Q: What does SevenNet-0 (machine-learned potential) give for tetragonal Na<sub>3</sub>NiO<sub>2</sub> (P4<sub>2</sub>/mnm)?
A: The volume per atom is 15.6 Å^3/atom.

Q: What does PET-OMAD-S+D3(BJ) (machine-learned potential) give for Sr2SnO4 (P42/ncm) (-0.5% uniaxial strain along [001])?
A: The volume per atom is 14.4 Å^3/atom.

Q: What does DFT (LDA) give for cubic Au<sub>7</sub>Pb (Fm-3m)?
A: The volume per atom is 17.7 Å^3/atom.

Q: What does vdW-DF2 give for rhombohedral strontium fluorotitanate (SrTiF<sub>6</sub>) (R-3m)?
A: The volume per atom is 13.7 Å^3/atom.

Q: What does DFT-PBEsol give for tetragonal HfTi<sub>3</sub>N<sub>2</sub> (P4mm) (under uniaxial strain of +1.5% in the [001] direction)?
A: The volume per atom is 12.9 Å^3/atom.

Q: What does SOGGA give for orthorhombic MgCdSe<sub>2</sub> (Amm2) (-0.5% (100) biaxial strain)?
A: The volume per atom is 27.6 Å^3/atom.

Task: estimate the DFT-HSE06 result for orthorhombic Ba<sub>2</sub>Sc<sub>2</sub>O<sub>5</sub> (Pbam) (pressurized to 6 GPa).
Answer: volume per atom 14.8 Å^3/atom

Q: What does DFT-PBEsol give for rhombohedral TaNb<sub>5</sub>N<sub>6</sub> (R3)?
A: The volume per atom is 12.9 Å^3/atom.

Task: estimate the r2SCAN+rVV10 result for monoclinic In<sub>2</sub>Hf<sub>2</sub>O<sub>7</sub> (C2/m).
Answer: volume per atom 14.8 Å^3/atom

Q: What does PET-MAD-S 1.6 (machine-learned potential) give for rhombohedral perovskite BiAlO<sub>3</sub> (under uniaxial strain of +1.2% in the [11-20] direction)?
A: The volume per atom is 11.1 Å^3/atom.

Task: estimate the DFT-PBEsol result for PbGeSi (P-3m1) (+1.2% biaxial strain in the (0001) plane).
Answer: volume per atom 26.2 Å^3/atom

Task: estimate the DFT-PBEsol result for cubic Laves phase NbCr<sub>2</sub> (under uniaxial strain of +2% in the [110] direction).
Answer: volume per atom 13.6 Å^3/atom
Measurements on unstrained NbCr2 (Fd-3m) find a volume of 14.13 Å³/atom (diffraction).